At the r²SCAN+rVV10 level, PbSe (space group P63/mmc) shows an atomic volume of 29.1 Å³/atom. In experiments on PbSe (Fm-3m), the volume is 28.67 Å³/atom (298 K, diffraction).

According to PBEsol+DMFT at 600 K, Mn2La2O2S3 (space group I-4m2) (double counting: following, kelvin: 600) has a magnetic-ion character at the poorer band edge in DMFT, set to 0 if gapless or if a wide band determines the gap of 34 %.

At the DFT (r2SCAN) level, CoFeF6 (space group P21/c) shows a calculated density of 3.83 g/cm3, a decomposition energy (negative if stable) of -4 meV per atom and a cohesive energy of 4.22 eV/atom.

According to optB86b-vdW, t-SnBaF4 has an E_f of -3.25 eV/atom.

According to r²SCAN+rVV10, WSi2N4 (space group P63/mmc) has a calculated density of 6.74 g/cm3, a decomposition energy (negative if stable) of 6 meV per atom and a cohesive energy of 6.48 eV/atom.

At the DFT (PBE) level, AlEu2F7 (space group C2/m) shows an E_f of -3.63 eV/atom.

According to DFT (r2SCAN), Co4Mn3SiC (space group Pmmm) has a magnetic moment of 1.46 μB per atom.

At the r²SCAN+U level, Mg4V5O9 (space group C2/m) shows a maximum on-site magnetic moment of 2.19 μ_B, a net magnetization of 0.00 T and a magnetic energy difference ΔE = E_other − E_FM (lowest-energy other order) of -247 meV per magnetic atom.

According to DFT (r2SCAN), Co2MoB4 (space group Immm) has an atomic volume of 8.1 Å³/atom. As measured, it has a volume of 8.34 Å³/atom (diffraction).

According to r²SCAN+rVV10, TlZn4As3 (space group P4/mmm) has a density of states at the Fermi level of 0.031 per eV per atom.

At the r²SCAN+U+rVV10 level, TcVBr6 (space group P-31m) shows a calculated VBM–CBM gap of 0.54 eV.

According to rev-vdW-DF2, SBr2 (space group P21) has a magnetic moment of 0.00 μB per atom.

According to r²SCAN+rVV10, NbCr2YS6 (space group R-3) has a calculated lowest direct bandgap of 0.81 eV.

At the derived from a Pourbaix diagram (r²SCAN+rVV10, with tabulated energies of ions and oxides) level, TlMo3Se3 (space group P63/m) shows a highest energy above the Pourbaix hull per Mo atom at pH 0 for potentials from −0.2 to 0.2 V of 0.88 eV.

At the r²SCAN+U level, MoSi2O9As (space group Ccce) shows an E_f of -2.31 eV/atom.

At the DFT (r2SCAN) level, ordered HgI1.5Br0.5 (space group R3m) shows an atomic volume of 54.8 Å³/atom.

At the r²SCAN+U level, ordered Cs2K0.5Li0.5FeF6 (space group R-3m) shows a calculated lowest direct bandgap of 4.02 eV.

According to DFT (r2SCAN), Ca2Ni4GaSi3 (space group P4mm) has a calculated VBM–CBM gap of 0.00 eV.

At the r²SCANh level, TaMoO4 (space group P2/c) shows a calculated lowest direct bandgap of 2.54 eV and a calculated density of 8.10 g/cm3.

According to r²SCAN+U, V2Pb4Na2O9 (space group C2) has an atomic volume of 17.7 Å³/atom.

According to r²SCAN+U fit to orders, VOF2 (space group Cc) has a magnon bandwidth W from a fit to the energies of magnetic configurations of 208 meV, a Weiss temperature θ from a fit to spin-configuration energies of 198 K and a D_sw (energy-mapping method) of 30 meV Å².

According to DFT (r2SCAN), OsNaCs2O6 (space group Fmm2) has a calculated density of 5.62 g/cm3, a decomposition energy (negative if stable) of 58 meV per atom and a cohesive energy of 4.17 eV/atom.

At the DFT (r2SCAN) level, FeSi-type GaPd shows a calculated VBM–CBM gap of 0.00 eV.

At the DFT (PBE) level, Zn2Ti3B5 (space group R-3m) shows an atomic volume of 10.6 Å³/atom.